Calculated properties

layered hexagonal AlN, initial space group P63/mmc | PET-OMAD-S+D3(BJ) (machine-learned potential) | bulk modulus B: 218 GPa [experiment: AlN (P63mc): bulk modulus = 205 GPa]
GeSi9C4 (space group Cm), +1% biaxial strain in the (100) plane | DFT-r2SCAN | longest C–X distance (X = first-shell neighbor): 2.069 Å | perpendicular strain ε⊥ along the (100) normal: -0.408 %
KTiHf2O6 (space group Fm-3m, #225) | MACE-MPA-0 (machine-learned potential) | Voigt–Reuss–Hill shear modulus: 77.30 GPa | aggregate Young's modulus Y (VRH): 199.7 GPa | C11: 329.5 GPa | C12: 74.95 GPa | C44: 54.71 GPa | Poisson's ratio νH in the Hill approximation: 0.292
ScZr3Si4 (space group Imm2), +3% biaxial strain in the (001) plane, other dimensions held | MACE-MPA-0 (machine-learned potential) | energy relative to the unstrained structure: 30.88 meV atom⁻¹ | mean biaxial stress (tension positive): 8.531 GPa
In2Ga5As2Sb5 (space group Cm) | PET-OMAD-S (machine-learned potential) | formation energy: -0.13 eV atom⁻¹
In5P4As (space group Cm, #8) | DFT-r2SCAN | cell volume per atom: 26.3 A^3/atom
WN (space group P63mc, #186) | DFT-PBE | average DOS within approximately ±0.2 eV of the Fermi level: 0.696 states/eV per atom
WMoS3Te (space group P3m1, #156), biaxially strained by -0.8% in the (0001) plane | PBE+D3(BJ) | energy relative to the unstrained structure: 2.117 meV atom⁻¹ | mean biaxial stress (tension positive): -2.125 GPa
SrLiMnAs2 (space group I-4m2, #119) | WC | average DOS within approximately ±0.2 eV of the Fermi level: 0.323 states/eV per atom | spin polarization P close to the Fermi level: 21.87 % | maximum site-projected spin moment: 3.397 Bohr magnetons
WPtSi (space group Amm2) | SevenNet-l3i5 (machine-learned potential) (remark: doubtful: it relaxed to a cell whose proportions differ from the given one's by over 8%; without LO-TO splitting) | highest optical phonon frequency at Γ: 496 cm-1
ScInGa2O6 (space group P3m1, #156) | DFT-PBEsol | Voigt–Reuss–Hill shear modulus: 56.50 GPa | aggregate Young's modulus Y (VRH): 153.3 GPa | C11: 263.0 GPa | C12: 195.7 GPa | C13: 105.6 GPa
CrMoO6, 2D sheet | DFT-HSE06 (remark: doubtful) | ionization potential: 9.81 eV
ScZnInO4 (space group R3m, #160) | DFT (LDA) | formation energy: -2.45 eV atom⁻¹
BiSbSe2I2 (space group P21/m, #11) | PBE+D3(BJ) | cell volume per atom: 31.4 A^3/atom
BaSrBi (space group I4/mmm, #139), +2% biaxial (001) strain at constant perpendicular cell length | LAK | calculated electronic band gap: 0.00 eV
SiGe (space group Cm) | rVV10 (remark: doubtful) | conduction-band effective mass: 0.26 m_0
Al2InGaO6 (space group R3, #146) | DFT-PBEsol | conduction-band effective mass: 0.29 m_0
NaMg4LaBi4 (space group P2/m, #10) | HSE06@PBE | calculated electronic band gap: 0.80 eV
delta-AuSn (space group P63/mmc) | DFT-PBE | crystallographic density Dx: 10.97 g/cm³ | ⟨dNN⟩: 2.873 Å | lattice parameter a: 4.415 Å | c-axis lattice parameter: 5.661 Å | avg. NN distance at the Au site (8 neighbors): 2.894 Å [experiment: density = 11.6 g/cm³ (NiAs type), a = 4.323, c = 5.523 Å (NiAs (B8) type, powder, X-ray diffraction)]
tetragonal KHF2, uniaxially strained by +1.5% along [100] | DFT-PBE | lowest zone-centre optic mode frequency (negative when imaginary): 101.2 cm-1 | mean electronic dielectric constant ε∞: 1.870 | orientationally averaged refractive index in the long-wavelength limit: 1.367 [experiment: unstrained KHF2 (I4/mcm): refractive index = 1.327 (at 589 nm, least principal value)]
HfZrSe4, sheet, +1% biaxial strain in its plane | HSE06@PBE | ionization potential: 5.99 eV
w-BN, uniaxially strained by +3% along [0001] | DFT-PBEsol (remark: without LO-TO splitting) | highest optical phonon frequency at Γ: 1095 cm-1 [experiment: unstrained BN (hexagonal, AA' stacking, P63/mmc): highest zone-centre phonon = 1366 cm⁻¹ (Raman spectroscopy)]
CrIr3B4 (space group P63/m, #176) | DFT-PBE | lattice parameter a: 7.492 Å | c-axis lattice parameter: 3.450 Å
Li2TaNbO6 (space group P4/m) | DFT-PBEsol | lattice parameter a: 5.365 Å | c-axis lattice parameter: 3.914 Å | crystallographic density Dx: 5.656 g/cm³ | ⟨dNN⟩: 2.047 Å
SnZnO2 (space group P3m1, #156) | revPBE | cell volume per atom: 16.2 A^3/atom
SrSnS3 (space group R3m, #160) | DFT-PBE (remark: doubtful: it includes the strain energy of another functional's geometry) | formation energy: -0.75 eV atom⁻¹
GeSi2O6 (space group C222, #21), pressure: 4 GPa | DFT-PBE | lattice parameter a: 5.117 Å | lattice parameter b: 8.943 Å | c-axis lattice parameter: 5.664 Å | crystallographic density Dx: 2.880 g/cm³ | ⟨dNN⟩: 1.626 Å | volume change: -3.306 %
SnAl6 (space group C2/m) | PET-OMat-S (machine-learned potential) | formation energy: 0.08 eV atom⁻¹
AgLi3Se2 (space group Cmme) | DFT-PBE (remark: doubtful) | hole effective mass mh* harmonically averaged over directions: 2.274 m_0
YGaN2 (space group R-3m, #166) | DFT-PBE | conduction-band effective mass: 0.42 m_0
TaNbVN3 (space group P3m1, #156), uniaxially strained by +1% along [1-100] | DFT (LDA) | calculated electronic band gap: 0.00 eV
MnZnHf2O6 (space group R3, #146) | DFT-PBE | maximum site-projected spin moment: 4.458 Bohr magnetons